Formula; Symmetry; Case; Theory; Remark; Result; experimental value
chalcopyrite CdSnP2; I-42d; -2% biaxial strain in the (100) plane; GGA-PBEsol; -; volume 24.6 Å³ per atom; -
tetragonal MgTe; P42/mnm, tetragonal; uniaxially strained by -0.5% along [100]; TASK; -; median energy of the optical transitions 7.215 eV; -
Cd2Zn3Se3Te2; R3m; -; optB88-vdW; doubtful: it includes the strain energy of another functional's geometry; energy of formation -0.50 eV per atom; -
tetragonal Zn2HgS2Te; I-4m2, tetragonal; under an applied pressure of 3 GPa; r²SCAN; -; calculated band gap 0.92 eV; -
orthorhombic W2Ru5Al; Amm2, orthorhombic; -; PET-OMat-S (machine-learned potential); -; lowest optical phonon at the zone centre (negative if imaginary) 63.92 cm⁻¹; -
monoclinic LiCrS2; C2/m, monoclinic; under an applied pressure of 3 GPa; GGA-PBEsol; -; "lattice constant a 5.753 Å; lattice constant b 3.412 Å; lattice constant c 5.882 Å; density 3.540 g/cm³; mean distance to the nearest neighbour 2.397 Å; shortest distance from Li to its first shell of neighbours 2.500 Å"; LiCrS2 (ordered NiAs type, P-3m1) at ambient pressure: density = 3.26 g/cm³ (X-ray density, X-ray diffraction)
C7H5P; Pc; on the lattice of C7H5As; r²SCAN+rVV10; doubtful; hole mass (harmonic mean over directions) 2.834 m_e; -
trigonal BaMgAg2Nb2O8; P-3, trigonal; -; HSE; -; calculated smallest direct gap 4.316 eV; -
Zr6CO2; P-31m; -; PET-MAD-S 1.6 (machine-learned potential); without LO-TO splitting; top optical phonon 512 cm⁻¹; -
orthorhombic Li2SnTe3; Imm2, orthorhombic; -; DFT-LDA; -; hole mass (harmonic mean over directions) 0.829 m_e; -
rhombohedral Zr5Ga2C3; R-3m, rhombohedral; -; r²SCAN; -; bulk modulus 146 GPa; -
InGa2Al4P7; Imm2; -; GGA-PBEsol; -; energy of formation -0.46 eV per atom; -
tetragonal Sc5HfAu4; P4/mmm, tetragonal; -; GGA-PBEsol; -; energy of formation -0.65 eV per atom; -
TiMo2S6; Cm; +2% biaxial strain in the (100) plane; r²SCAN+D3(BJ); -; volume 18.4 Å³ per atom; -
cubic ZnN2O6; Pa-3, cubic; uniaxial strain ∥ [110]: -2.4%, transverse dimensions constant; GGA-PBEsol; -; "mean distance to the nearest neighbour 1.350 Å; shortest distance from O to its first shell of neighbours 1.257 Å; longest distance from O to its first shell of neighbours 1.259 Å"; -
rhombohedral Ba2SrRu3O9; R-3m, rhombohedral; under an applied pressure of 3 GPa; r²SCAN; -; change in volume -2.271 %; -
cubic MnPt2Li; Fm-3m, cubic; -; MACE-MPA-0 (machine-learned potential); not the ground state; energy of formation -0.51 eV per atom; -
orthorhombic AlBiSe; Pnma, orthorhombic; -; PET-OMat-S (machine-learned potential); -; volume 30.0 Å³ per atom; -
rhombohedral Na4HgP2; R-3m, rhombohedral; uniaxially strained by -1.5% along [0001]; GGA-PBEsol; without LO-TO splitting; top optical phonon 349 cm⁻¹; unstrained Na4HgP2 (R-3m): highest zone-centre phonon = 350 cm⁻¹ (powder, far-infrared absorption)
chalcostibite CuSbS2; -; -; rev-vdW-DF2; -; volume 20.8 Å³ per atom; volume = 20.70 Å³/atom (diffraction)
tetragonal SrCu3O4; P4/mmm, tetragonal; -; PBEsol+DMFT; -; "largest lasting moment of a d shell in the paramagnet 0.815 μB; largest instantaneous moment of a d shell 0.929 μB"; -
rhombohedral ZnGaAsS; R3m, rhombohedral; biaxial ε∥ = +0.8%, (0001) plane; HSE; -; "calculated smallest direct gap 1.811 eV; energy relative to the unstrained cell 1.376 meV/atom; mean in-plane stress, positive in tension 1.259 GPa"; -
Y3Co2Sn3; C2/m; -0.75% biaxial strain in the (001) plane; r²SCAN; -; "density of states within about 0.2 eV of the Fermi level 0.597 states/eV per atom; energy relative to the unstrained cell 1.443 meV/atom; mean in-plane stress, positive in tension -1.315 GPa"; -
Ti2PdNiGa4; Amm2; -; GGA-PBEsol; -; density of states within about 0.2 eV of the Fermi level 0.652 states/eV per atom; -
tetragonal Ca3Ga2O6; I4/mmm, tetragonal; uniaxially strained by -1% along [100]; GW (G0W0@PBE); -; "reflectance at 589 nm 9.421 %; refractive index at 589 nm 1.886; extinction coefficient at 589 nm 0.000; refractive index at 193 nm 2.185; extinction coefficient at 193 nm 0.236"; -
Ta2MoSi2C5; P3m1; P3m1 order with 43% unlike pairs; r²SCAN; -; "lattice constant a 3.215 Å; lattice constant c 13.82 Å; density 7.706 g/cm³; mean distance to the nearest neighbour 1.961 Å"; -
tetragonal LiGaSnSe4; I-4, tetragonal; -; HSE; -; calculated band gap 2.47 eV; -
CsNaO2; C2/c; -; r²SCAN; doubtful; hole mass (harmonic mean over directions) 2.859 m_e; -
tetragonal Sr2Zn3Al5; P-4m2, tetragonal; biaxial ε∥ = +3%, (110) plane; r²SCAN; -; volume 21.9 Å³ per atom; -
monoclinic Ca3MgW4O16; C2, monoclinic; -; DD-PBE0; -; calculated smallest direct gap 5.566 eV; -
trigonal Ga4Al4Te3SeS4; P3m1, trigonal; uniaxially strained by -4.5% along [11-20]; HSE06+D3; -; "calculated smallest direct gap 1.090 eV; energy relative to the unstrained cell 16.25 meV/atom; uniaxial stress, positive in tension -4.457 GPa"; -
orthorhombic Au2Ag6As; Immm, orthorhombic; -; r²SCAN+SOC; -; density of states within about 0.2 eV of the Fermi level 0.284 states/eV per atom; -